DFT results

Task: estimate the TASK result for a freestanding sheet of VSe$_{2}$H (180°-twisted bilayer, Se-on-Se stacking).
Answer: electron affinity 4.1 eV

Q: What does r2SCAN give for Fe2CoPt2Ni (P4mm)?
A: The magnetic moment is 1.6 Bohr magnetons per atom.

Task: estimate the SevenNet-0+D3(BJ) (machine-learned potential) result for triclinic Sr$_{2}$Ag$_{2}$Bi$_{2}$Se$_{3}$S$_{3}$ (P$\bar{1}$, no. 2) (SL with (m, n) = (2, 2)).
Answer: polycrystalline shear modulus in the Voigt-Reuss-Hill approximation 17.88 GPa, isotropic Young's modulus in the Voigt–Reuss–Hill (VRH) scheme 47.40 GPa, Poisson's ratio from the Hill-averaged bulk and shear moduli 0.326, longitudinal wave velocity of the polycrystalline aggregate 3.313 km s⁻¹, polycrystalline transverse sound velocity 1.684 km s⁻¹ and Debye temperature Θ$_{D}$ from the average sound velocity 192.0 K

Task: estimate the r2SCAN result for orthorhombic PtPdNiGa (Pmmm, no. 47).
Answer: mean density of states in a window of roughly ±0.4 eV centred on E$_{F}$ 0.622 states/eV per atom, spin polarization around the Fermi energy -53.43 % and highest spin moment of any atom 0.688 μ_B

Q: What does AM05 give for monoclinic SrCaAgMg (Pm, no. 6) (SL with (m, n) = (1, 1)) (remark: doubtful: it includes the strain energy of another functional's geometry)?
A: The formation energy per atom is -0.1 eV per atom.

Task: estimate the r2SCAN result for Ti4GeBCP (P3m1) (1 + 1 superlattice).
Answer: mean density of states in a window of roughly ±0.4 eV centred on E$_{F}$ 0.444 states/eV per atom

Task: estimate the r2SCAN result for MoAs (I41md).
Answer: single-crystal elastic constant C33 264.0 GPa, single-crystal elastic constant C44 88.64 GPa, Poisson's ratio from the Hill-averaged bulk and shear moduli 0.290, longitudinal wave velocity of the polycrystalline aggregate 6.091 km s⁻¹, polycrystalline transverse sound velocity 3.310 km s⁻¹ and Debye temperature Θ$_{D}$ from the average sound velocity 434.6 K

Q: What does PET-MAD-S 1.6 (machine-learned potential) give for Au4In4BiSb (P-3m1) (1 + 1 superlattice)?
A: The atomic volume is 24 Å³/atom.

Q: What does r2SCAN give for cubic ZrMnCoSn (F$\bar{4}$3m, no. 216) (remark: doubtful: the cells may be in different spin or electronic states, so their differences needn't come from the stated change)?
A: The atomic volume is 15 Å³/atom.

Task: estimate the PET-OMat-S (machine-learned potential) result for orthorhombic FeCo$_{2}$Ni$_{2}$Pt (Amm2, no. 38) (SL with (m, n) = (1, 1)).
Answer: formation energy per atom -0.1 eV per atom

Q: What does PET-OMAD-S (machine-learned potential) give for tetragonal CsRbCd$_{2}$Sb$_{2}$ (P4mm, no. 99)?
A: The single-crystal elastic constant C44 is 10.20 GPa, the highest zone-center phonon frequency of the computed cell is 136.1 cm^-1, the Poisson's ratio from the Hill-averaged bulk and shear moduli is 0.245, the longitudinal wave velocity of the polycrystalline aggregate is 2.506 km s⁻¹, the polycrystalline transverse sound velocity is 1.456 km s⁻¹ and the Debye temperature Θ$_{D}$ from the average sound velocity is 148.1 K.

As measured, BaMoO4 (I41/a) has an optical gap of 4.3 eV (scheelite, powder, solid-state synthesis at 900 C, crystallite size 154 nm, UV-Vis absorption).
Task: estimate the mTASK result for tetragonal BaMoO$_{4}$.
Answer: calculated energy band gap 5.4 eV

Task: estimate the r2SCAN result for orthorhombic TaTiIr$_{10}$ (Pmmm, no. 47) (SL with (m, n) = (1, 1)).
Answer: mean separation ⟨d⟩ between tantalum and its 12 closest neighbors 2.741 angstrom

Q: What does optB88-vdW give for rhombohedral Hf$_{4}$CuZnGa$_{2}$ (R$\bar{3}$m, no. 166) (remark: doubtful: it includes the strain energy of another functional's geometry)?
A: The formation energy per atom is -0.2 eV per atom.

Measurements on YN (Fm-3m) find a band gap of 1.5 eV.
Task: estimate the GW (G0W0@HSE06) result for rock salt YN.
Answer: calculated energy band gap 1.2 eV

Q: What does vdW-DF-cx give for trigonal Sn$_{4}$S$_{5}$Se$_{2}$Te (P3m1, no. 156)?
A: The mean density of states in a window of roughly ±0.4 eV centred on E$_{F}$ is 0.157 states/eV per atom.

Task: estimate the AM05 result for AgInSeS (Pc) (2 + 2 superlattice) (remark: doubtful: it includes the strain energy of another functional's geometry).
Answer: formation energy per atom -0.3 eV per atom

Q: What does r2SCAN give for rhombohedral Zn$_{2}$Ga$_{2}$O$_{5}$ (R3m, no. 160)?
A: The D$_{calc}$ is 5.894 g/cm3, the nearest-neighbor distance averaged over all atoms is 1.949 angstrom, the cell parameter a is 3.186 angstrom, the c-axis lattice parameter is 33.68 angstrom and the mean separation ⟨d⟩ between zinc and its 4 closest neighbors is 1.965 angstrom.

Q: What does PET-OMat-S (machine-learned potential) give for SrPt2Ge (R-3m)?
A: The formation energy per atom is -0.7 eV per atom.

Q: What does r2SCAN+D3(BJ) give for TiSeHBr (R3m)?
A: The average electron effective mass is 1.24 m₀.

Task: estimate the TM result for hexagonal Ti$_{10}$VCr (P$\bar{6}$2m, no. 189) (SL with (m, n) = (1, 1)) (remark: doubtful: it includes the strain energy of another functional's geometry).
Answer: formation energy per atom 0.1 eV per atom

Task: estimate the r2SCAN result for NbTaGa (P63/mmc).
Answer: mean density of states in a window of roughly ±0.4 eV centred on E$_{F}$ 0.684 states/eV per atom

Task: estimate the MACE-MPA-0 (machine-learned potential) result for rhombohedral Hf$_{2}$CTe (R3m, no. 160).
Answer: single-crystal elastic constant C44 89.42 GPa, highest zone-center phonon frequency of the computed cell 396.2 cm^-1, Poisson's ratio from the Hill-averaged bulk and shear moduli 0.269, longitudinal wave velocity of the polycrystalline aggregate 4.740 km s⁻¹, polycrystalline transverse sound velocity 2.663 km s⁻¹ and Debye temperature Θ$_{D}$ from the average sound velocity 341.1 K

Task: estimate the OFR2 result for A15 V$_{3}$Ir (Pm$\bar{3}$n, no. 223) (remark: doubtful: it includes the strain energy of another functional's geometry).
Answer: formation energy per atom -0.5 eV per atom

Task: estimate the r2SCAN result for SrNiRuGe2 (I-4m2).
Answer: atomic volume 19 Å³/atom

When Ti6O (P-31m) is measured, a = 5.13, c = 4.74 Å (diffraction).
Task: estimate the PBEsol result for trigonal Ti$_{6}$O (P$\bar{3}$1m, no. 162).
Answer: cell parameter a 5.050 angstrom, c-axis lattice parameter 4.691 angstrom, D$_{calc}$ 4.859 g/cm3, nearest-neighbor distance averaged over all atoms 2.071 angstrom and mean nearest-neighbour (NN) separation for titanium 2.071 angstrom

Task: estimate the PBEsol result for tetragonal Ir$_{4}$CoPtNi$_{2}$ (P$\bar{4}$m2, no. 115) (SL with (m, n) = (2, 2)).
Answer: formation energy per atom 0.0 eV per atom

Task: estimate the PBEsol result for Sc2ZnS (Cmcm).
Answer: mean density of states in a window of roughly ±0.4 eV centred on E$_{F}$ 0.618 states/eV per atom

Q: What does PBEsol give for tetragonal Nb$_{2}$CoIrSi$_{2}$ (P$\bar{4}$m2, no. 115) (SL with (m, n) = (1, 1))?
A: The formation energy per atom is -0.7 eV per atom.

Q: What does r2SCAN-L give for hexagonal ScCu$_{2}$Ga$_{3}$ (P6/mmm, no. 191)?
A: The mean density of states in a window of roughly ±0.4 eV centred on E$_{F}$ is 0.306 states/eV per atom.

Q: What does PBEsol give for tetragonal CdPbZr6 (P4/nmm, tetragonal) (2 + 2 superlattice)?
A: The mean density of states in a window of roughly ±0.4 eV centred on E$_{F}$ is 0.993 states/eV per atom.

Task: estimate the LMBJ result for CaMgPN3 (Cm) (1 + 1 superlattice).
Answer: average electron effective mass 0.45 m₀